Calculated properties

In experiments on unstrained TaO (Fm-3m), the volume is 10.81 Å³/atom (diffraction).
Task: estimate the DFT-PBEsol result for tantalum monoxide [No. 129] (+1.2% uniaxial strain along [001]).
Answer: volume 11 Å³ per atom

Task: estimate the PET-OMAD-S (machine-learned potential) result for PbCd2Se3 (lead cadmium selenide) [No. 44].
Answer: volume 31 Å³ per atom

In the lab, CuNbO3 (C2/m) shows a volume of 13.54 Å³/atom (diffraction).
Task: estimate the r2SCANh result for CuNbO3 (copper niobium oxide) [No. 12].
Answer: volume 14 Å³ per atom

Q: What does DFT-r2SCAN give for W4NbC5 (tungsten niobium carbide) [No. 38]?
A: The volume is 11 Å³ per atom.

Task: estimate the DFT-PBEsol result for GaBiTe2 [R-3m].
Answer: volume 30 Å³ per atom

Q: What does rSCAN give for AlBN2 [P-4m2]?
A: The volume is 8 Å³ per atom.

Q: What does vdW-DF2 give for GeSiTa2 [No. 10]?
A: The volume is 18 Å³ per atom.

Task: estimate the DFT-PBEsol result for MgCaRh2Ge2 (magnesium calcium rhodium germanide) [No. 99].
Answer: volume 18 Å³ per atom

Q: What does DFT-PBEsol give for TiPtSi (titanium platinum silicide) [No. 216] (-0.5% biaxial strain in the (001) plane)?
A: The volume is 17 Å³ per atom.

When unstrained CdO (Fm-3m) is measured, the volume is 12.94 Å³/atom (diffraction).
Q: What does PET-OMAD-S (machine-learned potential) give for B1 cadmium oxide (-2.25% biaxial strain in the (110) plane)?
A: The volume is 13 Å³ per atom.

Q: What does DFT (LDA) give for AgAl2CuSe2Te2 [No. 1]?
A: The volume is 25 Å³ per atom.

Task: estimate the DFT-PBEsol result for Ta8MnMo [P-1].
Answer: volume 17 Å³ per atom